Calculated properties

Formula & Space group & Case & Method & Result & experiment \\
\hline
Al$_{2}$Ga$_{2}$P$_{3}$As & Amm2, no. 38 & - & MS2 & mean atomic volume 21 Å^3/atom & - \\
MgMnS$_{2}$ & Pm, no. 6 & neutral Mg vacancy defect (VMg), 32-atom supercell, elemental reference states & PBE & E$_{form}$ 2.6 eV & - \\
beta-GaSe & P63/mmc & - & PBE+D3(BJ) & mean atomic volume 25 Å^3/atom & volume 24.24 Å³/atom (diffraction) \\
In$_{2}$GaAl$_{2}$P$_{2}$As$_{3}$ & Pm, no. 6 & - & PBEsol & average electron effective mass 0.07 mₑ & - \\
Sb$_{2}$Te$_{3}$ & Pnma, no. 62 & - & PBE+D3 & ΔH$_{f}$ -0.1 eV per atom & Sb2Te3 (rhombohedral, R-3m): formation enthalpy -56.5 kJ/mol, or -0.117 eV/atom (298 K) \\
InGaAs$_{2}$ & Amm2, no. 38 & neutral Ga vacancy defect (VGa) (site 2 of 2), 32-atom supercell, elemental reference states & PET-MAD-S 1.6 (machine-learned potential) & E$_{form}$ 3.6 eV & - \\
Fe$_{3}$CoNi$_{8}$ & P2/m, no. 10 & neutral Ni vacancy defect (VNi) (site 5 of 5), 24-atom host supercell & LDA & electronic density of states near the Fermi level (within about 0.4 eV) 0.908 states/eV per atom; spin polarization ratio near the Fermi energy -44.83 %; net μ$_{spin}$ per cell 28.4 μ_B; maximum local spin moment 2.682 μ_B & - \\
thortveitite-type Mg$_{2}$As$_{2}$O$_{7}$ & - & - & HSE06@PBE & calculated smallest direct gap 5.324 eV & - \\
SrCaF$_{4}$ (11$\bar{2}$0) & R$\bar{3}$m, no. 166 & film 7.9 angstroms in thickness & PBEsol & average nearest-neighbor distance 2.313 Å; geometric slab thickness excluding atomic radii 6.026 Å; minimum interatomic distance 2.236 Å & - \\
HfZrZn (110) & I4mm, no. 107 & film 9.1 angstroms in thickness & PBE & electronic density of states near the Fermi level (within about 0.2 eV) 1.044 states/eV per atom & - \\
cubic AlN (110) & F$\bar{4}$3m, no. 216 & film 6.2 angstroms in thickness & PBEsol & ionisation energy 5.8 eV & AlN (P63mc): ionisation energy 9.5 eV (air-exposed epitaxial film, unchanged after sputter and anneal, synchrotron ARUPS) \\
Si$_{2}$GeC & P$\bar{4}$m2, no. 115 & - & GFN1-xTB (tight binding) & mean atomic volume 16 Å^3/atom & - \\
HfNiGeSi (100) & Pmn2$_{1}$, no. 31 & film 7.8 angstroms in thickness & PBEsol & electronic density of states near the Fermi level (within about 0.2 eV) 0.445 states/eV per atom & - \\
In$_{2}$PAs (11$\bar{2}$0) & R3m, no. 160 & film 8.6 angstroms in thickness & HSE06 & calculated smallest direct gap 1.632 eV & - \\
NbCoSn & F-43m & (110) surface, 10.4 Å film & PBEsol & surface energy γ 2.4 J m-2 & - \\
cubic Na$_{3}$SbSe$_{4}$ & I$\bar{4}$3m, no. 217 & P dopant on a Se site (PSe), 1-in-16 replacement & PBE+D3(BJ) & net μ$_{spin}$ per cell 1 μ_B; maximum local spin moment 0.683 μ_B & - \\